First-principles data

vdW-DF2 predicts that NaB3O5 [P21/c] has a length of lattice vector a of 9.052 angstrom, a b-axis length of 11.212 angstrom, a lattice parameter c of 12.210 angstrom and a lattice angle β of 90.36 degrees. rVV10 gives SrAuSi3 [I4mm] an average volume per atom of 20.2 A^3/atom. DFT-PBEsol predicts that MnSn2 [I4/mcm] has a length of lattice vector a of 6.506 angstrom and a lattice parameter c of 5.317 angstrom. As measured, it has a = 6.65, c = 5.43 Å (CuAl2 type (C16)). DFT-PBE predicts that dimanganese silicate (Mn2SiO4) [Pnma] has a heat of formation of -1.94 eV/atom. When it is measured, the formation enthalpy is -413.5 kcal/mol (tephroite, 298 K). DFT-PBE predicts that Ba4Ru3O10 [Cmce] has a m_spin(Ru) of 0.81 μ_B. When Ba4Ru3O10 (Cmce) is measured, the ordered moment is 1 μB (for Ru, roughly, the largest, on the Ru at the trimers' ends). DFT-PBE gives Cd4As2I3 [Pa-3] a heat of formation of -0.37 eV/atom. MS2 predicts that Ta2AlC MAX phase [P63/mmc] (remark: without LO-TO splitting) has a highest-frequency Γ mode without LO–TO splitting of 685 cm⁻¹. BEEF-vdW gives BaMn2Sb2 [I4/mmm] an average volume per atom of 28.3 A^3/atom. mTASK gives gallium monophosphide (GaP) (based on the r2SCAN crystal structure) a theoretical minimum direct energy gap of 3.34 eV. Experimentally, it has a smallest direct gap of 2.77 eV (E0 transition). revPBE predicts that BaCuSeF [P4/nmm] has a heat of formation of -1.96 eV/atom. PBE0 predicts that α-disodium tetraborate [P-1] has a length of lattice vector a of 6.554 angstrom, a b-axis length of 8.693 angstrom, a lattice parameter c of 10.531 angstrom, an angle between the b and c axes of 93.18 degrees, a lattice angle β of 94.44 degrees and an interaxial angle gamma of 90.75 degrees. DFT-PBEsol predicts that Ca2AlNbO6 [P21/c] has an average volume per atom of 11.0 A^3/atom.